1. Ba4AlFeNb2O12 (Amm2), +4.5% uniaxial strain parallel to [010]: HSE calculated band gap 1.60 eV
2. cubic barium titanate, +4.5% uniaxial strain parallel to [001]: rigid-ion Morse (force field) energy relative to the unstrained cell 9.378 meV/atom, uniaxial stress, positive in tension 5.031 GPa
3. hexagonal tungsten trioxide (P6/mmm): GGA-PBE volume 15.4 Å³ per atom [expt.: volume = 14.99 Å³/atom (diffraction)]
4. PbSrIr2O6 (P-6m2): LAK calculated band gap 0.00 eV
5. Mg4STe3 (P-4m2), +1.5% (001) biaxial strain: r²SCAN energy relative to the unstrained cell 1.572 meV/atom, mean in-plane stress, positive in tension 0.549 GPa
6. Ti6IrCu (Pm-3): WC calculated band gap 0.00 eV
7. Ba2PbZrO6 (P4/mmm): r²SCAN formation energy -2.80 eV per atom
8. Pt2Se3Te (P-3m1), +1% (0001) biaxial strain: r2SCAN+D3(BJ) strain normal to the (0001) plane -1.905 %
9. Cd7ZnS4Te4 (R3m): GGA-PBEsol lattice constant a 4.307 Å, lattice constant c 85.25 Å, density 5.423 g/cm³, mean distance to the nearest neighbour 2.588 Å, shortest distance from Zn to its first shell of neighbours 2.312 Å, longest distance from Zn to its first shell of neighbours 2.546 Å
10. geikielite (magnesium titanate) (R-3): GW (G0W0@PBE) calculated smallest direct gap 5.601 eV [expt.: band gap = 3.7 eV (geikielite)]
11. TiNb4VN6 (Pmm2), pressurized to 8 GPa: GGA-PBE density of states within about 0.4 eV of the Fermi level 0.512 states/eV per atom
12. Co5CrO8 (R-3m): PBE+U volume 9.9 Å³ per atom